Computed values

TaSeTe (P3m1), sheet, 1 layer; rVV10; mean density of states in a window of roughly ±0.2 eV centred on E_F 0.763 states/eV per atom
tetragonal neodymium titanium germanide NdTiGe (P4/nmm); PBEsol+SOC; mean density of states in a window of roughly ±0.2 eV centred on E_F 3.180 states/eV per atom; maximum atom-resolved spin moment 3.129 μ_B; maximum absolute m_orb over all atomic sites 2.624 μ_B; vs observed: ordered moment = 2.6 μB (for Nd, 2 K, neutron powder diffraction)
tetragonal intermetallic Fe4Pd4Ni (I4/mmm); r²SCAN; mean density of states in a window of roughly ±0.2 eV centred on E_F 0.795 states/eV per atom; degree of spin polarisation around E_F -68.46 %; maximum atom-resolved spin moment 3.224 μ_B
rhombohedral intermetallic Fe6Co (R-3m); GGA-PBEsol; mean density of states in a window of roughly ±0.2 eV centred on E_F 0.848 states/eV per atom; degree of spin polarisation around E_F 36.45 %; Hill-averaged shear modulus G_H 99.25 GPa; modulus of elasticity (Hill average) 257.0 GPa; single-crystal elastic constant C11 357.9 GPa; single-crystal elastic constant C12 146.9 GPa